{"compound": "CsCl-type BaS", "method": "G0W0@HSE06", "least direct gap by G0W0 from HSE06 [eV]": 3.28, "excess of the least direct gap over the band gap by G0W0 from HSE06 [eV]": 0.09, "observed": "BaS (NaCl structure, Fm-3m): smallest direct gap = 3.94 eV (2 K, at X)"}
{"compound": "cubic ordered InSb0.25As0.75", "space_group": "P-43m, #215", "system": "start: HSE06", "method": "G0W0@HSE06", "least direct gap by G0W0 from HSE06 [eV]": 0.22, "excess of the least direct gap over the band gap by G0W0 from HSE06 [eV]": 0.00}
{"compound": "BaCaAsF", "space_group": "P4/nmm", "system": "start: HSE06", "method": "G0W0@HSE06", "least direct gap by G0W0 from HSE06 [eV]": 3.20, "excess of the least direct gap over the band gap by G0W0 from HSE06 [eV]": 0.23}
{"compound": "β-SrNH", "system": "start: HSE06", "method": "G0W0@HSE06", "least direct gap by G0W0 from HSE06 [eV]": 4.00, "excess of the least direct gap over the band gap by G0W0 from HSE06 [eV]": 0.00}
{"compound": "orthorhombic K2Mg3SiP4", "space_group": "C222, #21", "method": "G0W0@HSE06", "least direct gap by G0W0 from HSE06 [eV]": 3.07, "excess of the least direct gap over the band gap by G0W0 from HSE06 [eV]": 0.46}
{"compound": "cubic RbTlTeBr6", "space_group": "F-43m, #216", "system": "start: HSE06", "method": "G0W0@HSE06", "least direct gap by G0W0 from HSE06 [eV]": 3.61, "excess of the least direct gap over the band gap by G0W0 from HSE06 [eV]": 0.37}
{"compound": "cubic perovskite KMgH3", "system": "start: HSE06", "method": "G0W0@HSE06", "least direct gap by G0W0 from HSE06 [eV]": 7.64, "excess of the least direct gap over the band gap by G0W0 from HSE06 [eV]": 2.23}
{"compound": "tetragonal potassium zinc telluride (K2ZnTe2)", "space_group": "I4/mmm, #139", "system": "start: HSE06", "method": "G0W0@HSE06", "least direct gap by G0W0 from HSE06 [eV]": 3.89, "excess of the least direct gap over the band gap by G0W0 from HSE06 [eV]": 0.20, "observed": "K2ZnTe2 (Ibam): band gap = 3.0 eV (powder, optical)"}
{"compound": "trigonal CaAl3GeS5", "space_group": "P-3m1, #164", "system": "start: HSE06", "method": "G0W0@HSE06", "least direct gap by G0W0 from HSE06 [eV]": 1.71, "excess of the least direct gap over the band gap by G0W0 from HSE06 [eV]": 0.00}
{"compound": "tetragonal ZnGe5As2", "space_group": "P-4m2, #115", "system": "start: HSE06", "method": "G0W0@HSE06", "least direct gap by G0W0 from HSE06 [eV]": 0.31, "excess of the least direct gap over the band gap by G0W0 from HSE06 [eV]": 0.00}
{"compound": "α-HC(NH2)2SnI3", "space_group": "Amm2", "method": "G0W0@HSE06", "least direct gap by G0W0 from HSE06 [eV]": 1.64, "excess of the least direct gap over the band gap by G0W0 from HSE06 [eV]": 0.00}
{"compound": "Tl2TeBr2Cl4", "space_group": "I4/m", "method": "G0W0@HSE06", "least direct gap by G0W0 from HSE06 [eV]": 4.11, "excess of the least direct gap over the band gap by G0W0 from HSE06 [eV]": 0.34}